With DFT-r2SCAN, we obtain for rhombohedral Al4C2Si in R3m, no. 160 a formation enthalpy of 0.15 eV/atom. Calculations on BaAl4 in I4/mmm (+4.5% biaxial strain in the (001) plane) with DFT (LDA) (remark: without LO-TO splitting) yield an ω_max(Γ) of 317 cm^-1. With HSE06@PBE, we obtain for rhombohedral CdZnTe2 in R3m, no. 160 a calculated minimum direct band gap of 1.445 eV. Calculations on tetragonal Ca3GaN3 in P4/mmm, no. 123 with DFT-r2SCAN yield a D(E) averaged from about 0.2 eV below to about 0.2 eV above E_F of 0.220 states/eV per atom. With DFT-r2SCAN, we obtain for a sheet of MoSSe a lattice parameter along the a axis of 3.251 Å, a length of lattice vector b of 5.626 Å, a mean nearest-neighbour distance of 2.445 Å and an out-of-plane distance between the outermost atoms of 3.344 Å. Calculations on cubic HfZr3V2 in Fd-3m, no. 227 with DFT-PBE yield a maximum atom-resolved spin moment of 0.000 Bohr magnetons. Calculations on monoclinic WVN2 in C2/c, no. 15 with DFT-PBEsol yield a crystal density of 11.80 g/cm^3, a mean nearest-neighbour distance of 2.101 Å, a lattice parameter along the a axis of 5.556 Å, a length of lattice vector b of 9.636 Å, a c-axis length of 5.524 Å and an angle between the a and c axes of the conventional cell of 90.09 °. With DFT (LDA), we obtain for rhombohedral Mg2SnGeO6 in R3, no. 146 a lattice parameter along the a axis of 5.087 Å, a c-axis length of 13.69 Å, a crystal density of 5.455 g/cm^3, a mean nearest-neighbour distance of 1.941 Å, a minimum first-shell distance around O of 1.866 Å and a longest O–neighbour distance in the first coordination sphere of 2.174 Å. Calculations on monoclinic AgCu4Al5 in C2/m, no. 12 with PBE+D3(BJ) yield a D(E) averaged from about 0.2 eV below to about 0.2 eV above E_F of 0.210 states/eV per atom. Calculations on Sc2InGa3N6 in Pm (+2% biaxial strain in the (001) plane, other dimensions held) with DFT-PBEsol yield a ΔE vs. the undeformed cell of 12.52 meV per atom and a direction-averaged in-plane stress σ_ip (positive for tension) of 8.992 GPa. Calculations on orthorhombic TiSiO4 in Cmmm, no. 65 ((001) in-plane biaxial strain of +0.8%) with SevenNet-0 (machine-learned potential) yield a mean atomic volume of 9.4 Å³ per atom. With DFT-PBE, we obtain for monoclinic Zr7C3N4 in C2/m, no. 12 ((001) in-plane biaxial strain of -0.8%) a mean atomic volume of 12.4 Å³ per atom. With DFT-r2SCAN, we obtain for hexagonal Zn2CrFeO5 in P63/mmc, no. 194 a maximum atom-resolved spin moment of 4.130 Bohr magnetons. Calculations on Cs3LuI3Br3 in R3m (at 1 GPa) with DFT-PBE yield a mean atomic volume of 47.4 Å³ per atom. Calculations on a 2D sheet of PbSnI6 with HSE06+D3(BJ) yield a calculated band gap E_g of 1.61 eV. With vdW-DF-C09, we obtain for MgHgSe2 in R3m (+1.6% biaxial strain in the (0001) plane) a mean atomic volume of 28.3 Å³ per atom. Calculations on tetragonal RuWO5 in I4mm, no. 107 (at 3 gigapascals) with rSCAN yield a total magnetic moment per atom of 0.20 μ_B/atom. Calculations on orthorhombic K5Cl3Br2 in Immm, no. 71 with r2SCAN+D3(BJ) yield a calculated minimum direct band gap of 5.322 eV. Calculations on Al2MnNi in P4/mmm (-1.5% biaxial strain in the (100) plane) with MACE-MPA-0 (machine-learned potential) yield a ΔE vs. the undeformed cell of 3.673 meV per atom and a direction-averaged in-plane stress σ_ip (positive for tension) of -3.089 GPa. With DFT-PBE, we obtain for LaNi4B in P6/mmm a total magnetic moment per atom of 0.00 μ_B/atom. Calculations on tetragonal FePt2Ni9 in P4/mmm, no. 123 (under uniaxial strain of +2% in the [001] direction) with DFT-r2SCAN yield a calculated band gap E_g of 0.00 eV. With MACE-MPA-0 (machine-learned potential), we obtain for tetragonal In2TiMoO6 in P4/mmm, no. 123 a mean atomic volume of 13.0 Å³ per atom. Calculations on cubic SnGeO4 in F-43m, no. 216 with DFT-PBEsol yield a formation enthalpy of -1.41 eV/atom. Calculations on orthorhombic Mn2Fe3Co3 in Pmm2, no. 25 (under uniaxial strain of +1.2% in the [100] direction) with DFT-r2SCAN yield a total magnetic moment per atom of 2.37 μ_B/atom. Calculations on trigonal VSn2S5Se in P3m1, no. 156 (under uniaxial strain of -2.4% in the [1-100] direction, other dimensions fixed) with rev-vdW-DF2 yield a mean nearest-neighbour distance of 2.505 Å, a minimum first-shell distance around Sn of 2.540 Å and a longest Sn–neighbour distance in the first coordination sphere of 2.564 Å. Calculations on hexagonal BN in P-6m2, no. 187 (at 4 gigapascals) with HSE06@PBE yield a calculated minimum direct band gap of 5.704 eV. In the lab, BN (hexagonal (layered), P63/mmc) shows a smallest direct gap of 6.42 eV (film, 300 K, photocurrent excitation spectroscopy). Calculations on tetragonal Li6O2ClBr in P4/mmm, no. 123 with DFT-PBEsol yield a bulk modulus K of 54 GPa. With DFT-PBE, we obtain for cubic CaH2 in Fm-3m, no. 225 a mean atomic volume of 13.3 Å³ per atom. Experimentally, CaH2 (Pnma) has a volume of 12.23 Å³/atom (293 K, diffraction). With rev-vdW-DF2, we obtain for hexagonal WTaSe2Te2 in P-6m2, no. 187 a mean atomic volume of 23.7 Å³ per atom. Calculations on orthorhombic NaLaTi2O6 in Amm2, no. 38 ((010) in-plane biaxial strain of -2.4%) with DFT-PBEsol yield a lattice parameter along the a axis of 7.606 Å, a length of lattice vector b of 5.548 Å, a c-axis length of 5.315 Å, a crystal density of 5.237 g/cm^3, a mean nearest-neighbour distance of 2.046 Å and a minimum first-shell distance around Na of 2.652 Å. Calculations on hexagonal Ti3Co3SiGe2 in P-6, no. 174 with DFT-PBE yield a lattice parameter along the a axis of 6.112 Å, a c-axis length of 3.762 Å, a crystal density of 6.737 g/cm^3 and a mean nearest-neighbour distance of 2.422 Å. With MACE-MPA-0 (machine-learned potential), we obtain for Ti2PdAg in Pmm2 a Voigt–Reuss–Hill shear modulus of 23.97 GPa, an isotropic Young's modulus in the Voigt–Reuss–Hill (VRH) scheme of 67.74 GPa, an isotropic Poisson ratio (VRH) of 0.413, a polycrystalline longitudinal sound velocity of 4.526 km s⁻¹, a shear sound speed (polycrystalline) of 1.743 km s⁻¹ and a Debye temperature from elastic constants of 232.0 K.